First-principles data

At the MACE-MPA-0 (machine-learned potential) level, ferroelectric LiNbO3 (R3c) shows a mean atomic volume of 11.2 A^3/atom. Measurements on it find a volume of 10.62 Å³/atom (293 K, diffraction). According to MACE-MPA-0 (machine-learned potential), TiNbO4 (I-4m2) has a mean atomic volume of 12.5 A^3/atom. At the PET-OMAD-S+D3(BJ) (machine-learned potential) level, AgNaO (I4/mmm) shows a mean atomic volume of 16.2 A^3/atom. When AgNaO (I4/mmm) is measured, the volume is 17.43 Å³/atom (diffraction). At the MACE-MPA-0 (machine-learned potential) level, C$_2$GeSi$_3$ (I$\bar{4}$m2) shows a mean atomic volume of 13.3 A^3/atom. At the GFN1-xTB (tight binding) level, Sn3Si (P-4m2) shows a mean atomic volume of 30.6 A^3/atom. According to GFN1-xTB (tight binding), SiGe2C5 (I-42m) has a mean atomic volume of 10.1 A^3/atom. At the PET-MAD-S 1.6 (machine-learned potential) level, distorted antiperovskite AsCa$_3$N shows a mean atomic volume of 21.3 A^3/atom. When it is measured, the volume is 21.59 Å³/atom (diffraction). According to PET-MAD-S 1.6 (machine-learned potential), Sc3AlN4 (R-3m) has a mean atomic volume of 10.5 A^3/atom. According to PET-OMat-S (machine-learned potential), Fe2Ni (Immm) has a mean atomic volume of 11.5 A^3/atom. At the EAM (force field) level, AlCu (P$\bar{6}$m2) shows a mean atomic volume of 12.8 A^3/atom. As measured, AlCu (C2/m) has a volume of 14.03 Å³/atom (diffraction). At the DFT (PBEsol) level, GaAl3N4 (Pm) shows a mean atomic volume of 10.7 A^3/atom. At the DFT (PBEsol) level, MoO$_5$W (Amm2) shows a mean atomic volume of 13.1 A^3/atom. At the DFT (PBEsol) level, AuNa$_3$O (Pm$\bar{3}$m) shows a mean atomic volume of 18.8 A^3/atom. At the DFT (r2SCAN) level, tetragonal hafnium(IV) oxide shows a mean atomic volume of 11.1 A^3/atom. Measurements on HfO2 (P21/c) find a volume of 11.53 Å³/atom (diffraction). At the PET-MAD-S 1.6 (machine-learned potential) level, alpha-cristobalite silicon(IV) oxide shows a mean atomic volume of 14.4 A^3/atom. In the lab, it shows a volume of 14.27 Å³/atom (296 K, diffraction). According to DFT (PBEsol), Mg3LiAu2 (P-3m1) has a mean atomic volume of 17.3 A^3/atom.